Within a learned potential, at 300 K with vibrations, on a structure that the potential relaxed and DFT didn't, Au5MgPr2Zn2 (#166) is found to have a vibrationally corrected equilibrium volume at room temperature (machine learning interatomic potential) of 20.32 A^3/atom.

CoNiAs2 (Pnnm) was studied in a learned potential, at 300 K with vibrations, on a structure that the potential relaxed and DFT didn't, where its vibrationally corrected equilibrium volume at room temperature (machine learning interatomic potential) equals 13.86 A^3/atom.

Within a learned potential, at 300 K with vibrations, on a structure that the potential relaxed and DFT didn't, lithium nickelate (#12) is found to have a vibrationally corrected equilibrium volume at room temperature (machine learning interatomic potential) of 8.42 A^3/atom.

As measured, La4Pb3 (I-43d) has a volume of 33.81 Å³/atom (diffraction). La4Pb3 (#220) was studied in a learned potential, at 300 K with vibrations, on a structure that the potential relaxed and DFT didn't, where its vibrationally corrected equilibrium volume at room temperature (machine learning interatomic potential) equals 33.82 A^3/atom.

Within a learned potential, at 300 K with vibrations, on a structure that the potential relaxed and DFT didn't, MgMoZn8 (#164) is found to have a vibrationally corrected equilibrium volume at room temperature (machine learning interatomic potential) of 15.15 A^3/atom.

B16Li5NdO28 (#1) was studied in a learned potential, at 300 K with vibrations, on a structure that the potential relaxed and DFT didn't, where its vibrationally corrected equilibrium volume at room temperature (machine learning interatomic potential) equals 9.50 A^3/atom.

Within a learned potential, at 300 K with vibrations, on a structure that the potential relaxed and DFT didn't, CrF6La (#148) is found to have a vibrationally corrected equilibrium volume at room temperature (machine learning interatomic potential) of 11.83 A^3/atom.

Within a learned potential, at 300 K with vibrations, on a structure that the potential relaxed and DFT didn't, BMgRu (#62) is found to have a vibrationally corrected equilibrium volume at room temperature (machine learning interatomic potential) of 12.10 A^3/atom.

Ho2CrO6 (C2/c) was studied in a learned potential, at 300 K with vibrations, on a structure that the potential relaxed and DFT didn't, where its vibrationally corrected equilibrium volume at room temperature (machine learning interatomic potential) equals 12.21 A^3/atom.

Ag3Ba2Ge5 (#115) was studied in a learned potential, at 300 K with vibrations, on a structure that the potential relaxed and DFT didn't, where its vibrationally corrected equilibrium volume at room temperature (machine learning interatomic potential) equals 22.87 A^3/atom.

In experiments on AgCaSb (Pnma), the volume is 24.75 Å³/atom (diffraction). Within a learned potential, at 300 K with vibrations, on a structure that the potential relaxed and DFT didn't, AgCaSb (#186) is found to have a vibrationally corrected equilibrium volume at room temperature (machine learning interatomic potential) of 24.77 A^3/atom.

Within a learned potential, at 300 K with vibrations, on a structure that the potential relaxed and DFT didn't, CdHg3Zr5 (#107) is found to have a vibrationally corrected equilibrium volume at room temperature (machine learning interatomic potential) of 21.22 A^3/atom.

Within a learned potential, at 300 K with vibrations, on a structure that the potential relaxed and DFT didn't, MgRuSi (#129) is found to have a vibrationally corrected equilibrium volume at room temperature (machine learning interatomic potential) of 16.64 A^3/atom.

LaO2H (P213) was studied in a learned potential, at 300 K with vibrations, on a structure that the potential relaxed and DFT didn't, where its vibrationally corrected equilibrium volume at room temperature (machine learning interatomic potential) equals 13.23 A^3/atom.

HPd2Y2 (#123) was studied in a learned potential, at 300 K with vibrations, on a structure that the potential relaxed and DFT didn't, where its vibrationally corrected equilibrium volume at room temperature (machine learning interatomic potential) equals 17.54 A^3/atom.

Within a learned potential, at 300 K with vibrations, on a structure that the potential relaxed and DFT didn't, CHgZr2 (#194) is found to have a vibrationally corrected equilibrium volume at room temperature (machine learning interatomic potential) of 17.68 A^3/atom.